ordered KBr₀.₅I₀.₅ [R3̄m, no. 166] was studied in HSE06 hybrid DFT, where its V/N equals 41.2 A^3/atom.

BaAuIn [P6̄m2, no. 187] was studied in PET-MAD-S 1.6 (machine-learned potential), where its V/N equals 31.4 A^3/atom.

Ti₂Ru₃RhAl₂ [P4/mmm, no. 123] was studied in DFT-LDA, where its calculated band gap Eg equals 0.00 eV.

PtFe₃ [R3̄m, no. 166] was studied in HSE06 hybrid DFT, where its D(E) averaged from about 0.2 eV below to about 0.2 eV above EF equals 0.328 states/eV per atom, its spin polarisation in the vicinity of the Fermi level equals -23.19 % and its largest on-site spin moment equals 3.313 μB. In the lab, PtFe3 (Pm-3m) shows an ordered moment of 2.7 μB (for Fe).

Within PET-MAD-S 1.6 (machine-learned potential), Sc2PdGa3 [P3m1] is found to have an elastic modulus C44 of 57.07 GPa, an isotropic Poisson ratio (VRH) of 0.280, a vL (polycrystal) of 4.909 km s⁻¹, a transverse wave speed cT in a polycrystalline solid of 2.714 km s⁻¹ and a Debye temperature ΘD from the average sound velocity of 343.5 K.

ZrAuAl₂ [P4/mmm, no. 123] (lattice parameters set to ZrAuGa₂ values) was studied in GGA-PBEsol, where its phonon-limited basal-plane resistivity at 300 K equals 16.47 micro-ohm cm, its c-axis resistivity due to electron-phonon scattering at 300 K equals 13.46 micro-ohm cm, its total EPC strength λ equals 0.332 and its electron mean free path λ (300 K) equals 9.412 nm.

Zr2Cd3 [P4/nmm] (on the lattice of Zr2Au3) was studied in GGA-PBEsol (remark: without LO-TO splitting), where its ω_max(Γ) equals 209 cm-1.

Within LAK, Ba₄Sn₃O₁₀ [I4/mmm, no. 139] is found to have a calculated band gap Eg of 2.50 eV.

Na₂SrPbCl₆ [R3, no. 146] was studied in r2SCAN meta-GGA, where its electron band mass equals 1.26 m₀.

TaTiSi₂As₂ [P4mm, no. 99] (lattice parameters set to TaVSi₂As₂ values) was studied in r2SCAN meta-GGA, where its phonon-limited basal-plane resistivity at 300 K equals 16.15 micro-ohm cm, its c-axis resistivity due to electron-phonon scattering at 300 K equals 73.24 micro-ohm cm, its total EPC strength λ equals 0.335 and its electron mean free path λ (300 K) equals 10.59 nm.

CdHe₂TiF₆ [Fm3̄m, no. 225] was studied in DFT-LDA, where its calculated smallest direct gap equals 4.840 eV.

Within PET-OMAD-S (machine-learned potential), SnPbGeSi [I212121] is found to have a Voigt–Reuss–Hill shear modulus of 21.53 GPa, an isotropic Young's modulus in the Voigt–Reuss–Hill (VRH) scheme of 56.35 GPa, a Γ-point frequency of the computational cell's topmost phonon branch of 341.6 cm-1, a ΔE_mix vs. I212121 Sn₂GeSi and I212121 Pb₂GeSi of -3.016 meV atom⁻¹, an isotropic Poisson ratio (VRH) of 0.308 and a vL (polycrystal) of 3.552 km s⁻¹.

Co₂SnGe₂ [P3̄m1, no. 164] was studied in DFT-LDA, where its E_f equals -0.01 eV per atom.

Within r2SCAN meta-GGA, TiCrRu₅Ir [Amm2, no. 38] is found to have a D(E) averaged from about 0.4 eV below to about 0.4 eV above EF of 0.993 states/eV per atom and a Γ-point frequency of the computational cell's topmost phonon branch of 240.6 cm-1.

In₃AlN₃Sb [P3m1, no. 156] (lattice parameters set to In₃AlN₃As values) was studied in GGA-PBEsol, where its D(E) averaged from about 0.2 eV below to about 0.2 eV above EF equals 0.103 states/eV per atom.

ordered In₀.₅Al₁.₅NAs [P3m1, no. 156] was studied in r2SCAN meta-GGA, where its ρ equals 4.447 g/cc, its mean distance to the closest neighbouring atom equals 2.090 angstrom, its cell parameter a equals 3.682 angstrom, its unit cell dimension c equals 11.88 angstrom and its average of the 4 shortest interatomic distances from the N site equals 2.112 angstrom.

Within DFT-LDA, SrInF6 [Fm-3m] (on the lattice of CaInF6) (remark: without LO-TO splitting) is found to have an ω_max(Γ) of 617 cm-1.

BaB₂GeO₆ [R3̄, no. 148] was studied in PET-OMat-S (machine-learned potential), where its V/N equals 12.2 A^3/atom.

Within HSEsol, PtAg₃ [Pm3̄m, no. 221] (+3% [111] uniaxial strain, lateral dimensions fixed) is found to have a D(E) averaged from about 0.2 eV below to about 0.2 eV above EF of 0.252 states/eV per atom, a ⟨vF⟩ of 10.78 10⁵ m/s, an elastic strain energy of 9.070 meV atom⁻¹ and a uniaxial normal stress (compression negative) of 6.022 GPa.

Hf₄C₃N [P4/mmm, no. 123] was studied in MS0, where its V/N equals 12.1 A^3/atom.

HfPbO₄ [Cmmm, no. 65] was studied in HSE06 hybrid DFT, where its calculated smallest direct gap equals 2.466 eV.

BaCaOsO₆ [P3, no. 143] was studied in r2SCAN meta-GGA, where its static εr equals 24.3.

Within r2SCAN meta-GGA, PbCdSe₂ [R3m, no. 160] (lattice parameters set to HgCdSe₂ values) is found to have a calculated smallest direct gap of 1.379 eV.

YTeBr [Pmmn] (+1% biaxial strain in the (001) plane) was studied in r2SCAN+D3(BJ), where its min. optical phonon freq. at Γ (imag. as negative) equals 50.72 cm-1.

Within HSE06 hybrid DFT, Ta₈Ge₃C [P422, no. 89] is found to have a V/N of 15.8 A^3/atom.

Within r2SCAN meta-GGA, ordered Mg₀.₂₅Zn₀.₂₅Cd₀.₅Te [Pm, no. 6] is found to have a ρ of 5.166 g/cc, a mean distance to the closest neighbouring atom of 2.735 angstrom, a cell parameter a of 7.449 angstrom, a unit-cell edge length b of 4.529 angstrom, a unit cell dimension c of 7.860 angstrom and a cell angle beta (conventional cell) of 90.09 degrees.

Within r2SCAN meta-GGA, Ag₂VPO₆ [C2/m, no. 12] ((010) in-plane biaxial strain of -2%) is found to have a static εr of 15.3.

Within HSE06 hybrid DFT, Sc₂CuAgSe₄ [Cm, no. 8] (at 3 GPa) is found to have a calculated smallest direct gap of 1.724 eV.

Within r2SCAN meta-GGA, LaVO4 [I41/a] (started as I41/a) is found to have a ρ of 5.221 g/cc, a mean distance to the closest neighbouring atom of 1.855 angstrom, a cell parameter a of 5.202 angstrom, a unit cell dimension c of 11.93 angstrom and a shortest V nearest-neighbor distance of 1.723 angstrom.

manganese(III) fluoride [R3̄c, no. 167] (lattice parameters set to CoF₃ values) was studied in GGA-PBEsol, where its magnetization M equals 1.00 Bohr magnetons per atom.

Within DFT-LDA, ordered Sr₀.₂₅Ca₀.₇₅O [Pm3̄m, no. 221] ((001) in-plane biaxial strain of +3%) is found to have a calculated smallest direct gap of 2.985 eV.

Within DFT-LDA, VGaF₆ [R3̄, no. 148] ((0001) biaxial strain, ε∥ = +2.25%, ε⊥ = 0) (remark: doubtful: it relaxed to a cell whose proportions differ from the given one's by over 8%) is found to have a min. optical phonon freq. at Γ (imag. as negative) of 154.5 cm-1.